{"compound": "LiPSe2", "space_group": "C2/m", "method": "PBE+D3(BJ)", "energy per atom referenced to the Cc structure [meV per atom]": 22.86}
{"compound": "cubic aluminum nitride (AlN)", "space_group": "F-43m, cubic", "system": "(111) plane strained biaxially by -2%", "method": "DFT (r2SCAN)", "cell volume per atom [Å³/atom]": 10.1, "expt.": "unstrained AlN (P63mc): volume = 10.43 Å³/atom (diffraction)"}
{"compound": "trigonal Tl2CO", "space_group": "P3m1, trigonal", "system": "constrained to the In2CO lattice", "method": "LAK", "average DOS within approximately ±0.2 eV of the Fermi level [states/eV per atom]": 0.172, "⟨v_F⟩ [10⁵ m/s]": 5.493}
{"compound": "LiBiHf2O6", "space_group": "Fm-3m", "method": "DFT-LDA", "Poisson's ratio ν_H in the Hill approximation": 0.303, "isotropic aggregate V_P [km s⁻¹]": 6.017, "transverse sound velocity v_t of the polycrystalline aggregate [km s⁻¹]": 3.199, "Debye temperature from elastic wave velocities [K]": 451.4}
{"compound": "hexagonal La2Y2Si3", "space_group": "P-6m2, hexagonal", "system": "pressurized to 1.5 GPa", "method": "DFT-LDA", "average DOS within approximately ±0.2 eV of the Fermi level [states/eV per atom]": 0.913}
{"compound": "cubic HgCdSb", "space_group": "F-43m, cubic", "system": "constrained to the AgCdSb lattice", "method": "PET-OMat-S (machine-learned potential)", "min. optical phonon freq. at Γ (imag. as negative) [cm⁻¹]": 94.27}
{"compound": "trigonal ScGe2SbTe5", "space_group": "P3m1, trigonal", "method": "B3LYP", "remark": "doubtful: the step to a band edge, which was taken from another method's bands, may not hold here", "calculated band gap [eV]": 1.09}
{"compound": "InAuO", "space_group": "Cmme", "system": "-1% biaxial strain in the (100) plane", "method": "DFT (PBE)", "average DOS within approximately ±0.2 eV of the Fermi level [states/eV per atom]": 0.086}
{"compound": "trigonal TaWCrP3", "space_group": "P3m1, trigonal", "method": "MACE-MPA-0 (machine-learned potential)", "min. optical phonon freq. at Γ (imag. as negative) [cm⁻¹]": 92.99}
{"compound": "In3PAsBi", "space_group": "Pm", "system": "-0.8% biaxial strain in the (001) plane", "method": "DFT (PBE)", "cell volume per atom [Å³/atom]": 31.4}
{"compound": "tetragonal Zn4CBr4", "space_group": "I4/mmm, tetragonal", "method": "DFT (PBE)", "remark": "doubtful", "average DOS within approximately ±0.2 eV of the Fermi level [states/eV per atom]": 0.042}
{"compound": "tetragonal Sr2HfSnO6", "space_group": "P4/m, tetragonal", "system": "(001) plane strained biaxially by +1%", "method": "DFT (PBEsol)", "unit-cell parameter a [Å]": 5.752, "c-axis lattice parameter [Å]": 4.117, "calculated density [g cm⁻³]": 6.931, "mean nearest-neighbour (NN) spacing [Å]": 2.175, "shortest Sr–neighbor distance in the first coordination shell [Å]": 2.635, "maximum distance from Sr to its first-shell neighbors [Å]": 2.876}
{"compound": "LaCl3", "space_group": "P63/m", "system": "on the lattice of LaBr3", "method": "DFT (PBE)", "mean nearest-neighbour (NN) spacing [Å]": 3.005, "⟨d_NN⟩ (Cl site, 11-fold coordination) [Å]": 3.466}
{"compound": "CaCdGeP2", "space_group": "P63mc", "system": "-2% uniaxial strain along [11-20]", "method": "DFT (PBEsol)", "strain averaged over the two transverse directions [%]": 0.612}
{"compound": "rhombohedral BAlAsSb", "space_group": "R3m, rhombohedral", "method": "DFT (PBEsol)", "cell volume per atom [Å³/atom]": 20.6}
{"compound": "hexagonal NbWAlC", "space_group": "P-6m2, hexagonal", "system": "pressurized to 8 GPa", "method": "PET-OMat-S (machine-learned potential)", "cell volume per atom [Å³/atom]": 13.6}
{"compound": "CuAu-ordered InGaSb2", "space_group": "P-4m2", "method": "MS2", "cell volume per atom [Å³/atom]": 31.3}
{"compound": "tetragonal Li2FeTe2", "space_group": "P-4m2, tetragonal", "system": "+1% biaxial (001) strain at constant perpendicular cell length", "method": "DFT (r2SCAN)", "remark": "not the ground state", "net magnetization [Bohr magnetons per atom]": 0.80}
{"compound": "monoclinic InCu7O4", "space_group": "C2/m, monoclinic", "method": "DFT (r2SCAN)", "shortest O–neighbor distance in the first coordination shell [Å]": 1.827, "maximum distance from O to its first-shell neighbors [Å]": 1.857}
{"compound": "rhombohedral TaNbV3Mn", "space_group": "R3m, rhombohedral", "system": "(0001) plane strained biaxially by +2%", "method": "DFT (r2SCAN)", "average DOS within approximately ±0.2 eV of the Fermi level [states/eV per atom]": 0.441}
{"compound": "trigonal In6P2As3Sb", "space_group": "P3m1, trigonal", "system": "(0001) plane strained biaxially by +2%", "method": "rev-vdW-DF2", "average DOS within approximately ±0.4 eV of the Fermi level [states/eV per atom]": 0.477}
{"compound": "cubic boron nitride (BN)", "space_group": "Fm-3m, cubic", "method": "GW (G0W0@PBE)", "calculated lowest direct band-gap energy E_dir [eV]": 6.787, "expt.": "BN (hexagonal (h-BN), P63/mmc): smallest direct gap = 6.45 eV (film, doped, 300 K, photocurrent excitation spectroscopy)"}
{"compound": "rhombohedral TiPTe3", "space_group": "R-3, rhombohedral", "method": "DFT (r2SCAN)", "remark": "doubtful: it includes the strain energy of another functional's geometry", "heat of formation [eV atom⁻¹]": -0.32}
{"compound": "trigonal Cs2RbGe3I9", "space_group": "P-3m1, trigonal", "method": "HSE06@PBE", "calculated band gap [eV]": 1.01}